tetragonal lead hafnium titanium oxide (Pb2HfTiO6) (P4mm) / HSE06 hybrid DFT / calculated band gap 3.76 eV
Sn4Se3S5 (Cm), +2.25% biaxial strain in the (001) plane, other dimensions held / PBE+D3(BJ) / mean distance to the nearest neighbour 2.648 Å / shortest distance from Sn to its first shell of neighbours 2.618 Å / longest distance from Sn to its first shell of neighbours 2.733 Å
orthorhombic intermetallic WMoNi5Ir (Amm2) / PET-OMat-S (machine-learned potential) / volume 12.4 Å³ per atom
monoclinic hafnium zirconium titanium oxide (HfZrTi2O8) (Pm), +3% uniaxial strain along [010] / WC (remark: doubtful) / hole mass (harmonic mean over directions) 1.971 m_e
stishovite (SiO2) (P42/mnm) / GGA-PBEsol / elastic constant C33 709.6 GPa / elastic constant C44 234.5 GPa / Poisson's ratio (Hill average) 0.216 / longitudinal speed of sound in a polycrystal 11.65 km/s / transverse speed of sound in a polycrystal 7.015 km/s / elastic Debye temperature 1157 K; vs expt.: C33 776 GPa (stishovite (rutile structure), 298 K), C44 252 GPa (stishovite (rutile structure), 298 K), Poisson's ratio 0.217 (stishovite, 298 K, isotropic aggregate average from single-crystal elastic constants), longitudinal speed of sound 11.92 km/s (stishovite, 300 K), transverse speed of sound 7.16 km/s (stishovite, 300 K), Debye temperature 1152 K (stishovite, 298 K)
alpha-Si3N4 (P31c), +3% biaxial strain in the (11-20) plane / GFN1-xTB (tight binding) / hole mass (harmonic mean over directions) 3.318 m_e / energy relative to the unstrained cell 21.87 meV/atom / mean in-plane stress, positive in tension 9.966 GPa
orthorhombic indium gallium phosphide (InGaP2) (Pmn21), -1.5% biaxial strain in the (001) plane / GGA-PBE / lattice constant a 3.983 Å / lattice constant b 8.005 Å / lattice constant c 5.805 Å / density 4.422 g/cm³ / mean distance to the nearest neighbour 2.416 Å / shortest distance from In to its first shell of neighbours 2.537 Å
rhombohedral tantalum vanadium molybdenum sulfide (TaV2MoS6) (R3) / DFT-LDA (remark: doubtful) / formation energy -1.10 eV per atom
orthorhombic intermetallic Fe2Co2PdNi3 (Pmm2) / PW91 / magnetic moment 1.38 μB per atom
SnHfO3 (Pm-3m), at 3 GPa / GGA-PBE / volume 14.1 Å³ per atom
antifluorite Li2S (Fm-3m) / GGA-PBE / volume 15.5 Å³ per atom; vs expt.: volume 15.62 Å³/atom (diffraction)
GaAlN2 (P3m1), +1% biaxial strain in the (0001) plane / r2SCAN meta-GGA / volume 11.2 Å³ per atom
cubic Ag2O / GGA-PBEsol / volume 17.4 Å³ per atom; vs expt.: volume 17.50 Å³/atom (diffraction)
Hf2ZrSe6 (P-31m), at 6 GPa / DFT-LDA (remark: without LO-TO splitting) / highest zone-center phonon 260 cm⁻¹
tetragonal tin zinc selenide (Sn4ZnSe5) (I4/mmm) / r2SCAN meta-GGA / lattice constant a 4.240 Å / lattice constant c 29.87 Å / density 5.784 g/cm³ / mean distance to the nearest neighbour 2.659 Å
Sb2S3, 2D slab, +4.8% uniaxial strain along a shortest lattice vector, other dimensions held / DFT-LDA / ionization energy 5.85 eV
YLu3Ni4Sb4 (P-43m), at 9 GPa / r2SCAN+rVV10 / volume 18.7 Å³ per atom
orthorhombic tungsten molybdenum vanadium sulfide (WMo2VS8) (Imm2) / PBE+D3(BJ) / density of states within about 0.4 eV of the Fermi level 0.236 states/eV per atom
WMn (Cmmm) / PET-OMat-S (machine-learned potential) / formation energy 0.11 eV per atom
tetragonal Sb2Sr2CaFe2O8 (I4/mmm) / PBE+D3(BJ) / lattice constant a 3.670 Å / lattice constant c 30.76 Å / density 5.600 g/cm³ / mean distance to the nearest neighbour 2.107 Å
tetragonal HfSi5N8 (I-4), -1.6% uniaxial strain along [001] / GGA-PBEsol / mean transverse strain 0.542 %
rhombohedral potassium yttrium sulfide (KYS2) (R-3m) / HSE06@PBE / calculated band gap 3.45 eV; vs expt.: KYS2 (R-3m): band gap 4.01 eV (doped, band edge in photoluminescence excitation)
monoclinic hafnium zirconium nitride (Hf3Zr4N7) (C2/m), +1% biaxial strain in the (100) plane / DFT-LDA / volume 11.6 Å³ per atom
W4S3Se4Te (Cm) / r2SCAN+D3(BJ) / shortest distance from Te to its first shell of neighbours 2.698 Å / longest distance from Te to its first shell of neighbours 2.699 Å